Task: estimate the DFT (PBE) result for U3Co3Sb4 in I-43d.
Answer: mean atomic volume 20 Å³/atom

Task: estimate the r2SCAN meta-GGA result for Li3(CN2)(N3) in Cm.
Answer: mean atomic volume 12 Å³/atom

Task: estimate the r2SCAN+rVV10 result for AlB3O6 in P21.
Answer: mean atomic volume 9 Å³/atom

Task: estimate the HSE06 hybrid DFT result for AgAuSe in Imma.
Answer: mean atomic volume 59 Å³/atom

Q: What does r2SCAN meta-GGA give for Cs5(N3)Se2 in I4/mcm?
A: The mean atomic volume is 42 Å³/atom.

Q: What does DFT (PBE) give for Ta4AlGe in I422?
A: The mean atomic volume is 17 Å³/atom.

Q: What does r2SCAN+U give for ZnMn3O4 in P-43m?
A: The mean atomic volume is 13 Å³/atom.

Task: estimate the r2SCAN meta-GGA result for Mn2SbTe in Pnma.
Answer: mean atomic volume 23 Å³/atom

Task: estimate the r2SCAN meta-GGA result for CsZnVF6 in Imma.
Answer: mean atomic volume 16 Å³/atom

Task: estimate the r2SCAN+U result for KNa4F5 in R-3m.
Answer: mean atomic volume 13 Å³/atom

Task: estimate the r2SCAN+rVV10 result for VBr4 in P2/m.
Answer: mean atomic volume 27 Å³/atom

Task: estimate the r2SCAN+rVV10 result for BaMoO3Br2 in Cm.
Answer: mean atomic volume 21 Å³/atom

Task: estimate the r2SCAN meta-GGA result for ThCoSi2 in Cmcm.
Answer: mean atomic volume 17 Å³/atom

Task: estimate the r2SCAN+rVV10 result for cesium chloride in Amm2.
Answer: mean atomic volume 37 Å³/atom
When CsCl (Pm-3m) is measured, the volume is 35.04 Å³/atom (diffraction).

Q: What does r2SCAN+rVV10 give for LaO2H in I4/mcm?
A: The mean atomic volume is 11 Å³/atom.

Q: What does HSE06 hybrid DFT give for La2SnSe3 in P-4m2?
A: The mean atomic volume is 27 Å³/atom.